Computed values

TaNO (space group C2/m), -2.4% biaxial strain in the (100) plane / PET-OMAD-S (machine-learned potential) / cell volume per atom: 13.1 Å^3/atom; vs lab value: unstrained TaNO (C2/m): volume 13.51 Å³/atom (diffraction)
Ga₂In₂Sb₃As (space group P3m1, #156) / optB86b-vdW / cell volume per atom: 30.9 Å^3/atom
wurtzite Si₀.₅Ge₀.₅ (space group P6₃mc, #186), +1.2% biaxial strain parallel to (0001) / MS1 / cell volume per atom: 21.7 Å^3/atom
GaNaO₂ (space group R3̄m, #166) / HSE06 hybrid DFT / cell volume per atom: 10.2 Å^3/atom; vs lab value: GaNaO2 (Pna21): volume 13.12 Å³/atom (diffraction)
MgCsSbBr₆ (space group P312, #149) / GGA-PBEsol / cell volume per atom: 38.7 Å^3/atom
Pb₄SeS₂Te (space group Cmmm, #65) / revM06 / cell volume per atom: 30.0 Å^3/atom
Pb4P2IBr (space group P2/m) / PBEsol+SOC / cell volume per atom: 29.3 Å^3/atom
MoLi₃O₃F₃ (space group R3, #146), +2% biaxial strain parallel to (0001) / GGA-PBEsol / cell volume per atom: 10.5 Å^3/atom
body-centered cubic V, bcc starting configuration / MEAM (force field) / cell volume per atom: 13.9 Å^3/atom; vs lab value: volume 13.85 Å³/atom (300 K, diffraction)
LaGdN₂ (space group R3̄m, #166) / SevenNet-l3i5 (machine-learned potential) / cell volume per atom: 17.0 Å^3/atom
Na₅PS (space group P4/mmm, #123) / rSCAN / cell volume per atom: 21.8 Å^3/atom
AlIn₄CuTe₈ (space group P4̄2m, #111) / optB88-vdW / cell volume per atom: 35.2 Å^3/atom
Li₂NaAsBr₆ (space group R3̄, #148) / B1WC / cell volume per atom: 26.8 Å^3/atom
ordered W₀.₂₅Mo₀.₇₅ (space group Immm, #71) / GGA-PBEsol / cell volume per atom: 15.4 Å^3/atom
Sn₄In₂Pd₅Ni (space group Immm, #71) / HISS / cell volume per atom: 19.6 Å^3/atom
Sc2Si2Se7 (space group C2/m) / r2SCAN+rVV10 / cell volume per atom: 25.8 Å^3/atom